## CuBrCl (Cm)
r2SCAN+U+rVV10 results
volume per atom: 23.0 Å³/atom

## tetragonal Ba2MgIn3Al4 (No. 115)
DFT (r2SCAN) results
volume per atom: 26.6 Å³/atom

## monoclinic Hf3Co2 (No. 12)
DFT (r2SCAN) results
volume per atom: 17.2 Å³/atom

## tetragonal ScPd2Zn (No. 139)
DFT (r2SCAN) results
volume per atom: 15.6 Å³/atom

## monoclinic V8MoRu2 (No. 12)
DFT (r2SCAN) results
volume per atom: 13.4 Å³/atom

## Ba4SiTeI2 (P2/m)
r2SCAN+rVV10 results
volume per atom: 43.7 Å³/atom

## tetragonal LaNiRhGa2 (No. 129)
DFT (r2SCAN) results
volume per atom: 18.2 Å³/atom

## monoclinic CaNiCu (No. 8)
DFT (r2SCAN) results
volume per atom: 18.2 Å³/atom

## tetragonal Ti3Ni2Pd (No. 123)
DFT (r2SCAN) results
volume per atom: 14.2 Å³/atom

## triclinic C30H30N6O4 (No. 2)
r2SCAN+rVV10 results
volume per atom: 8.8 Å³/atom
measured: volume 9.46 Å³/atom (120 K, diffraction)

## trigonal Li14Cu2S9 (No. 147)
DFT (r2SCAN) results
volume per atom: 16.3 Å³/atom

## orthorhombic Ba5AlIr2O11 (No. 62)
DFT (r2SCAN) results
volume per atom: 15.8 Å³/atom
measured: volume 15.93 Å³/atom (diffraction)